DFT results

GGA-PBE run on InBiS2 (P-6m2, hexagonal) finished: atomic volume = 30.6 Å³/atom
GGA-PBEsol run on CoPdNi (P3m1, trigonal), +3% biaxial strain parallel to (11-20) finished: atomic volume = 12.5 Å³/atom
PET-OMat-S (machine-learned potential) run on Sr2NbSnO6 (P4/mmm, tetragonal), under 6 GPa pressure finished: atomic volume = 13.5 Å³/atom
GGA-PBE run on VWN2 (Pmm2), +0.8% biaxial strain in the (001) plane finished: atomic volume = 9.7 Å³/atom
GGA-PBEsol run on PbHg4SeTe4 (R3m, rhombohedral) finished: atomic volume = 35.4 Å³/atom
GGA-PBEsol run on magnesium diselenite (MgSe2O5) (C2/c, monoclinic), uniaxial strain ε = +2.4% along [001] finished: atomic volume = 13.4 Å³/atom
GGA-PBEsol run on Li2CuSb (F-43m), +2% biaxial strain in the (001) plane finished: atomic volume = 15.6 Å³/atom
GGA-PBEsol run on Tl3CeF6 (Fm-3m, cubic), under 1 GPa pressure finished: atomic volume = 21.9 Å³/atom
MACE-MPA-0 (machine-learned potential) run on HfCo2 (Fd-3m, cubic) finished: atomic volume = 13.6 Å³/atom [experiment: volume = 13.68 Å³/atom (diffraction)]
GFN1-xTB (tight binding) run on Al3P2As (P3m1, trigonal), uniaxial strain ε = +1.5% along [0001] finished: atomic volume = 21.6 Å³/atom
r²SCAN run on LiBaLaTeO6 (F-43m, cubic) finished: atomic volume = 12.8 Å³/atom
SevenNet-0 (machine-learned potential) run on TlIn3Sb4 (P3m1, trigonal) finished: atomic volume = 37.2 Å³/atom
SevenNet-l3i5 (machine-learned potential) run on GeSi2O6 (C2, monoclinic), +1.2% biaxial strain parallel to (001) finished: atomic volume = 13.9 Å³/atom
MACE-MPA-0 (machine-learned potential) run on Co2Pt2PdNi (C2/m, monoclinic), +1% biaxial strain parallel to (001) finished: atomic volume = 13.6 Å³/atom
DFT-LDA run on ordered Mg0.6Cd0.4O (Immm, orthorhombic), +3% biaxial strain parallel to (001) finished: atomic volume = 11.2 Å³/atom
GGA-PBEsol run on RuCoSnAl (P4mm, tetragonal), +1% biaxial strain parallel to (001) finished: atomic volume = 14.1 Å³/atom
DFT-LDA run on In2AlSbAs2 (I-4m2, tetragonal), -3% biaxial strain parallel to (001) finished: atomic volume = 27.1 Å³/atom
GGA-PBE run on InGa3Al2N6 (Cm, monoclinic), +2% biaxial strain parallel to (001) finished: atomic volume = 12.3 Å³/atom
GGA-PBEsol run on IrPdNi2Si4 (Pm) finished: atomic volume = 13.1 Å³/atom
rev-vdW-DF2 run on Y2Ge2O5 (P-3m1) finished: atomic volume = 14.7 Å³/atom
PET-OMat-S (machine-learned potential) run on WTiO4 (Cmmm, orthorhombic), +2% biaxial strain parallel to (010) (remark: doubtful: it relaxed to a cell whose proportions differ from the given one's by over 8%) finished: atomic volume = 11.9 Å³/atom
PET-MAD-S 1.6 (machine-learned potential) run on Ba6ZrSnO2 (P4/mmm, tetragonal), uniaxial strain ε = +2% along [001] finished: atomic volume = 33.5 Å³/atom
r2SCAN+rVV10 run on cubic SrTiO3 (Pm-3m), -1% uniaxial strain along [110] finished: atomic volume = 11.8 Å³/atom [experiment: unstrained SrTiO3 (Pm-3m): volume = 11.85 Å³/atom (diffraction)]
MACE-MPA-0 (machine-learned potential) run on Zn2TiGeO6 (R3, rhombohedral) finished: atomic volume = 10.3 Å³/atom